Calculations on a neutral S monovacancy (site 2 of 3) in alpha-Al2S3 (periodic cell with 30 atoms) with HSE06@PBE yield a computed largest gap near E_F of 3.049 eV and a computed electronic gap between occupied and empty levels of 3.049 eV. Measurements on undoped Al2S3 (P61) find a band gap of 4.1 eV.

Calculations on Se substituting for Br in LiNaClBr (R3m) (under -1.5% of biaxial strain in the (0001) plane, 1 in 7) with HSE06 yield a computed largest gap near E_F of 4.084 eV, a computed electronic gap between occupied and empty levels of 0.000 eV, a total spin magnetic moment of the cell of 1 μ_B and a highest spin magnetic moment among all atomic sites of 0.535 μ_B.

Calculations on a neutral Ge-on-Si antisite in GeSi2O6 (C2) (36-atom cell) with PBEsol yield a computed largest gap near E_F of 4.434 eV and a computed electronic gap between occupied and empty levels of 4.434 eV.

Calculations on a neutral H interstitial in LiF (I4/mmm, No. 139) (biaxially strained by +0.5% in the (001) plane, cell of 32 atoms) with PBE0@PBE (remark: doubtful) yield a computed largest gap near E_F of 4.992 eV. Experimentally, undoped LiF (rock salt, Fm-3m) has a band gap of 13.7 eV (mostly low-temperature values).

With LDA, we obtain for 2H-CuAlO2 (P63/mmc) a computed largest gap near E_F of 1.831 eV and a computed electronic gap between occupied and empty levels of 1.831 eV.

Calculations on a neutral Sn-on-Si antisite (site 4 of 5) in SnSi5C6 (P3m1, No. 156) (periodic cell with 48 atoms) with r2SCAN yield a computed largest gap near E_F of 1.231 eV and a computed electronic gap between occupied and empty levels of 1.231 eV.

Calculations on 3C-GeC with GFN1-xTB (tight binding) yield a computed largest gap near E_F of 3.020 eV and a computed electronic gap between occupied and empty levels of 3.020 eV.

Calculations on WMoSTe3 (P3m1, No. 156) with HSE06@PBE yield a computed largest gap near E_F of 0.905 eV and a computed electronic gap between occupied and empty levels of 0.905 eV.

With PBEsol, we obtain for the neutral Al self-interstitial in Al4SiO8 (C2/m, No. 12) (periodic cell with 26 atoms) a computed largest gap near E_F of 1.673 eV and a computed electronic gap between occupied and empty levels of 0.000 eV. In experiments on undoped Al4SiO8 (mullite, Pbam), the band gap is 7.7 eV (single crystal, 2:1-mullite).

With PBE, we obtain for a substitutional In impurity at the Zn site (site 1 of 2) in 4H-ZnS (P6_3mc, No. 186) (25% In doping) a computed largest gap near E_F of 0.546 eV and a computed electronic gap between occupied and empty levels of 0.000 eV. In the lab, undoped ZnS (4H, P63mc) shows a band gap of 3.85 eV.

With mBJ, we obtain for a neutral Zr monovacancy (8-fold site) in HfZr3O8 (I-42m, No. 121) (periodic cell with 24 atoms) a computed largest gap near E_F of 4.810 eV and a computed electronic gap between occupied and empty levels of 0.000 eV.

Calculations on a neutral W monovacancy in Na2WO4 (Fd-3m, No. 227) (periodic cell with 56 atoms) with HSE06 yield a computed largest gap near E_F of 3.352 eV, a computed electronic gap between occupied and empty levels of 3.352 eV, a total spin magnetic moment of the cell of 6 μ_B and a highest spin magnetic moment among all atomic sites of 1.282 μ_B.

With PBEsol, we obtain for a neutral O vacancy in MgZnO2 (R-3m) (28-atom cell) a computed largest gap near E_F of 2.450 eV and a computed electronic gap between occupied and empty levels of 2.450 eV. Measurements on Mg0.5Zn0.5O (alloy) find a band gap of 4.5 eV (film, metastable solid solution).

Calculations on a substitutional Sb impurity at the Si site in Ge3Si3N8 (P-6, No. 174) (1/6 substitution) with revPBE+D3(BJ) (remark: doubtful: the moment doesn't fit the electron count, so bands are partly filled on this k-mesh) yield a computed largest gap near E_F of 1.372 eV and a computed electronic gap between occupied and empty levels of 0.000 eV.

Calculations on a neutral H interstitial in W2MoS6 (Cm, No. 8) (periodic cell with 36 atoms) with LDA yield a computed largest gap near E_F of 0.837 eV and a computed electronic gap between occupied and empty levels of 0.000 eV.

With r2SCAN, we obtain for a substitutional F impurity at the O site in TiO2 (Fd-3m, No. 227) (25% F doping) a computed largest gap near E_F of 3.972 eV and a computed electronic gap between occupied and empty levels of 0.000 eV. Experimentally, undoped TiO2 (phase not stated) has a band gap of 3.03 eV (300 K).

With PBE, we obtain for Ag substituting for Zn (4-fold site) in Zn2Mn3O8 (P63mc) (1 in 4) a computed largest gap near E_F of 0.460 eV and a computed electronic gap between occupied and empty levels of 0.000 eV.

With r²SCAN+D3(BJ), we obtain for Cl substituting for S (site 5 of 5) in Sn4S5Se3 (P1) (1 in 10) a computed largest gap near E_F of 0.886 eV and a computed electronic gap between occupied and empty levels of 0.000 eV. Experimentally, undoped SnS1.25Se0.75 (alloy, P-3m1) has an optical gap of 1.71 eV (300 K, piezoreflectance).

Calculations on a substitutional Zr impurity at the Y site in γ-Y2Si2O7 (25% Zr doping) with HSE06@PBE yield a computed largest gap near E_F of 5.335 eV, a computed electronic gap between occupied and empty levels of 1.258 eV, a total spin magnetic moment of the cell of 1 μ_B and a highest spin magnetic moment among all atomic sites of 0.582 μ_B.

With PBE+D3(BJ), we obtain for a two-dimensional structure of GeSe (at an in-plane biaxial strain of -1%) a computed largest gap near E_F of 2.349 eV and a computed electronic gap between occupied and empty levels of 2.349 eV.

With PBEsol, we obtain for a substitutional Pb impurity at the Al site in InAlPAs (Pmm2, No. 25) (1/8 substitution) a computed largest gap near E_F of 0.509 eV and a computed electronic gap between occupied and empty levels of 0.000 eV.

With PBE+D3(BJ), we obtain for a substitutional Bi impurity at the Se site in W2S3Se (Pmm2, No. 25) (1/4 substitution) (remark: doubtful: the moment doesn't fit the electron count, so bands are partly filled on this k-mesh) a computed largest gap near E_F of 0.539 eV and a computed electronic gap between occupied and empty levels of 0.000 eV.

With HSE06@PBE, we obtain for a neutral Te monovacancy in Mo2Se3Te (P3m1, No. 156) (periodic cell with 24 atoms) a computed largest gap near E_F of 0.809 eV and a computed electronic gap between occupied and empty levels of 0.809 eV. In experiments on Mo2Se3Te (alloy, P63/mmc), the optical gap is 1.42 eV (1 layer, photoluminescence peak).

With PBE0@PBE, we obtain for a neutral Sb-on-As antisite in BiSbAs2O10 (P-1, No. 2) (periodic cell with 28 atoms) a computed largest gap near E_F of 3.124 eV and a computed electronic gap between occupied and empty levels of 3.124 eV.